Calculated properties

NdZnSbO (P4/nmm, #129) by r2SCAN -> specific heat at constant volume at 298 K 0.263 J g⁻¹ K⁻¹
RbK2IrH6 (rubidium potassium iridium hydride) (Fm-3m, #225) by r2SCAN (remark: has imaginary modes) -> largest imaginary phonon frequency -137 1/cm, phonon cut-off frequency ν_max 2145 1/cm
tetragonal HfH2 by r²SCAN+SOC (remark: The undoped crystal's own electrons and holes change the coefficient by 10 μV/K or more up to 10²¹ per cm³ at 300 K, up to 10²¹ at 600 K and up to 10²¹ at 900 K, and the second set's often at heavier doping and lower temperature too. Those values, of which some even have their sign reversed, hang on the overlap, and on giving electrons and holes the same relaxation time. r2SCAN can close a real gap. HSE06 gives these bands no gap) -> intrinsic Seebeck coefficient along the a axis at 300 K -4 μV K⁻¹, intrinsic Seebeck coefficient along the a axis at 600 K -10 μV K⁻¹, intrinsic Seebeck coefficient along the a axis at 900 K -16 μV K⁻¹, intrinsic c-axis thermopower at 300 K -5 μV K⁻¹, intrinsic c-axis thermopower at 600 K -12 μV K⁻¹, intrinsic c-axis thermopower at 900 K -20 μV K⁻¹
perovskite NaZnF3 by HSE06 -> ε∞ 2.11, real part of the refractive index 1.45, birefringence δ 0.002, reflectance R (hν < Eg) 0.034, αe 3.72 Å³ per formula unit; vs observed: refractive index = 1.44 (powder, at 589 nm, grain immersion in white light)